InGaAlP3 (space group #156), (11-20) surface plane, 5.9 Å thick film by HSE03 => theoretical smallest direct gap 1.149 eV
AlCl3 (space group C2/m), sheet, 1 layer by PBE+rVV10L => theoretical smallest direct gap 5.605 eV
β-silicon nitride, (0001) surface plane, 7.3 Å thick film by PBE0@PBE => theoretical smallest direct gap 4.015 eV [measured: bulk Si3N4 (cubic spinel, Fd-3m): band gap 4.8 eV (powder, soft X-ray absorption and emission spectroscopy)]
WMoS2Se2 (space group Cm) by HSE06@PBE => theoretical smallest direct gap 1.942 eV [measured: WMoS2Se2 (alloy, P63/mmc): optical gap 1.74 eV (nanostructure, UV-Vis absorbance)]
Cd2HgS2Se (space group #156), (11-20) surface plane, 6.4 Å thick film by HSE06@PBE => theoretical smallest direct gap 2.111 eV
ordered AlAs0.5Sb0.5 (space group #160), (11-20) surface plane, 8.4 Å thick film by optB88-vdW => theoretical smallest direct gap 1.351 eV
Ga3PAs2 (space group #44), (010) surface plane, 17.8 Å thick film by DFT (r2SCAN) => theoretical smallest direct gap 1.580 eV
m-zirconium dioxide, (010) surface plane, 5.2 Å thick film by HSE06@PBE => theoretical smallest direct gap 3.694 eV [measured: bulk ZrO2 (monoclinic, P21/c): smallest direct gap 5.3 eV (electron energy loss spectroscopy)]
CdInAlO4 (space group R3m) by hybrid DFT (HSE06) => theoretical smallest direct gap 2.523 eV
BeZn3S3Se (space group #156) by DFT (PBEsol) => theoretical smallest direct gap 1.944 eV
Ga3ScAl2N6 (space group #157), (10-10) surface plane, 14.5 Å thick film by HSEsol => theoretical smallest direct gap 3.582 eV
beta-CdH2O2, 2D sheet, 4L by DFT-LDA => theoretical smallest direct gap 1.738 eV
ordered In0.5Ga0.5S (space group #160), 2D sheet, 1 monolayer by HSE06@PBE => theoretical smallest direct gap 2.847 eV
InGaMgO4 (space group R3m) by DFT (PBE) => theoretical smallest direct gap 2.248 eV
barium cerate (space group #62), (001) surface plane, 12.4 Å thick film by hybrid DFT (HSE06) => theoretical smallest direct gap 4.050 eV [measured: bulk BaCeO3 (Pnma): band gap 4.1 eV (optical absorption)]
HfSSe (space group #156) by DFT-LDA => theoretical smallest direct gap 1.515 eV
ordered Sc0.5In0.5N (space group #12), (010) surface plane, 8.0 Å thick film by HSEsol => theoretical smallest direct gap 0.622 eV
tetradymite-type Bi2Te2Se (space group #166), 2D sheet, 1 monolayer by HSEsol => theoretical smallest direct gap 1.622 eV [measured: bulk Bi2Te2Se (tetradymite, rhombohedral, R-3m): band gap 0.26 eV (powder, 300 K, diffuse reflectance FT-IR)]
ε-indium(III) sulfide, (10-11) surface plane, 8.2 Å thick film by HSE06@PBE => theoretical smallest direct gap 2.194 eV [measured: bulk In2S3 (β, I41/amd): smallest direct gap 2.0 eV (300 K, optical)]
InGa2AlP4 (space group #8), (010) surface plane, 4.0 Å thick film by DFT (PBE) => theoretical smallest direct gap 2.111 eV
WSSe (space group #12) by HSE06@PBE => theoretical smallest direct gap 1.843 eV [measured: WSSe (alloy, P63/mmc): optical gap 1.77 eV (1 layer, micro-photoluminescence peak)]
orthorhombic GeS (space group Pnma), sheet, 1 layer by LDA (VWN) => theoretical smallest direct gap 1.668 eV [measured: bulk GeS (Pnma): smallest direct gap 1.7 eV (single crystal, 20 K, photoreflectance)]
InGa2PAs2 (space group #44), (100) surface plane, 4.1 Å thick film by HSE06@PBE => theoretical smallest direct gap 2.514 eV
rutile (titania), (100) surface plane, 4.6 Å thick film by hybrid DFT (HSE06) => theoretical smallest direct gap 4.847 eV [measured: bulk TiO2 (rutile, P42/mnm): smallest direct gap 3.2 eV]